Hg4ZnSe5 [R3m] | PET-OMat-S (machine-learned potential) | cell volume per atom 29.3 A^3/atom
alpha-lithium metagallate(112̄0) surface, 7.3 Å film | WC (remark: doubtful: it includes the strain energy of another functional's geometry) | γ_surf 1.84 J m⁻²
InGa₂As₂Sb(112̄0) surface [#156], 4.3 Å film | HSE06+D3(BJ) | E_vac − E_CBM 3.45 eV
kochkarite (PbBi₄Te₇), neutral Pb on the Bi site (site 1 of 2), 36-atom cell, from the pure elements | r2SCAN+D3(BJ) (remark: doubtful: it includes the strain energy of another functional's geometry) | formation energy E_f 0.11 eV
Ge₂S₃Se, free-standing 2D crystal | HSE06 (remark: doubtful) | E_vac − E_CBM 5.68 eV
WVS2Te2 [P-6m2], Cr substituting for V, 1 in 4 | PBE+D3(BJ) | ΔE_sub 0.48 eV
Sb₂O₂BrI [#99] | GLLB-SC | average electron effective mass 0.38 m_e
Al2AsSb [R3m], neutral Al vacancy (next to 3 As and 1 Sb), under +1.5% of biaxial strain in the (0001) plane ({111} on the underlying cubic axes), 52-atom cell, from the pure elements | LDA (remark: doubtful) | formation energy E_f 3.03 eV
NaSnP(112̄0) surface [#186], 5.8 Å film | PBE | E_vac − E_CBM 3.21 eV
3R-molybdenum(IV) selenide [#160] | HSE06@PBE | calculated electronic band gap 1.16 eV; vs lab value: MoSe2 (R3m): optical gap = 1.54 eV (nanostructure, 1 layer, photoluminescence)
zinc-blende AlP [F-43m] | PBE+D3(BJ) | cell volume per atom 20.3 A^3/atom
MnCoPdNi [Pmm2], (110) surface, 8.5 Å film | PBEsol | γ_surf 1.95 J m⁻²
FePd [R-3m], (11-20) surface, 5.4 Å film | PBE | net spin moment 1.66 Bohr magnetons per atom
BiSbTe₃ [#10], free-standing 2D crystal, 1 layer | PBE+D3 | harmonic mean of the directional hole effective masses 0.500 m_e
Y₂ScInN₄(100) surface [#139], 4.8 Å film | PBE | ⟨d_NN⟩ 2.234 Å | film thickness measured between the outermost atomic centers 2.500 Å | minimum interatomic distance 2.109 Å
MgCd₂ZnSe₄ [#160], As-on-Se substitution (next to 3 Cd and 1 Mg), 25% As | PBEsol | calculated E_gap (HOMO-LUMO) 0.000 eV
WMoSSe₃ [#31], free-standing 2D crystal, 2 layers | PBE+D3(BJ) | harmonic mean of the directional hole effective masses 1.224 m_e
Ag2SnTe3 [Imm2], (100) surface, 9.1 Å film | PBEsol | ⟨d_NN⟩ 2.715 Å | film thickness measured between the outermost atomic centers 7.426 Å | minimum interatomic distance 2.687 Å
Ga6AlInP8 [Pm] | HSE06@PBE | calculated electronic band gap 2.11 eV
SiO₂ (silicon(IV) oxide) [#9], (010) face, 12.8 Å film | LDA | E_vac − E_CBM 4.90 eV; vs lab value: SiO2 (amorphous): electron affinity = 0.9 eV (300 K, approximate)
GeSiN₂O [#4] | PBEsol | cell volume per atom 13.0 A^3/atom
WO₂Cl₂ (tungstyl chloride) [#26], free-standing 2D crystal, 1 layer | rev-vdW-DF2 | ⟨d_NN⟩ 1.997 Å | height difference Δz between the highest and lowest atoms 4.567 Å | length of lattice vector a 3.872 Å | cell length b 7.665 Å
La₆In₂CO [#123] | r2SCAN (remark: doubtful: it includes the strain energy of another functional's geometry) | ΔE_f -1.05 eV/atom
LaCo₂B₂ [#139] | r2SCAN | DOS near E_F (about ±0.2 eV) 0.393 states/eV per atom
Ti₂GeSi₃ [#5], neutral Si vacancy (next to 5 Si and 5 Ti), 36-atom cell | r2SCAN | DOS near E_F (about ±0.4 eV) 0.422 states/eV per atom
WMoTe₄ [#187], neutral W vacancy, 24-atom cell, from the pure elements | PET-OMAD-S (machine-learned potential) (remark: doubtful: it includes the strain energy of another functional's geometry) | formation energy E_f 2.20 eV
Li4Cl3Br [C2/m], neutral Li vacancy (next to 1 Br and 5 Cl), under +3% of biaxial strain in the (001) plane ({311} on the underlying cubic axes), 32-atom cell | HSE06 | calculated widest band gap in the vicinity of the Fermi level 6.581 eV | calculated E_gap (HOMO-LUMO) 0.000 eV | total magnetization of the cell 1 Bohr magnetons | largest local spin magnetic moment μ_spin 0.214 Bohr magnetons
GeBi₂S₂Te₂, free-standing 2D crystal | PBEsol | length of lattice vector a 4.091 Å | height difference Δz between the highest and lowest atoms 10.42 Å
PdNiBi₂(101̄0) surface [#164], 3.7 Å film | PBE | ⟨d_NN⟩ 2.695 Å | film thickness measured between the outermost atomic centers 2.105 Å | minimum interatomic distance 2.672 Å
pyrite-type palladium diantimonide(001) surface, 9.7 Å film | PBEsol (remark: doubtful: the cells may differ in a second way, such as a distortion that only some of them made, so their differences needn't come from the stated change) | γ_surf 0.69 J m⁻²
SnSiO₄(001) surface [#4], 9.4 Å film | PBE | ⟨d_NN⟩ 1.702 Å | film thickness measured between the outermost atomic centers 7.139 Å | minimum interatomic distance 1.613 Å
Ga₄N₂PAs [#156], neutral Ga vacancy (next to 3 N), 32-atom cell, from the pure elements | PBEsol (remark: doubtful: it includes the strain energy of another functional's geometry) | formation energy E_f 3.09 eV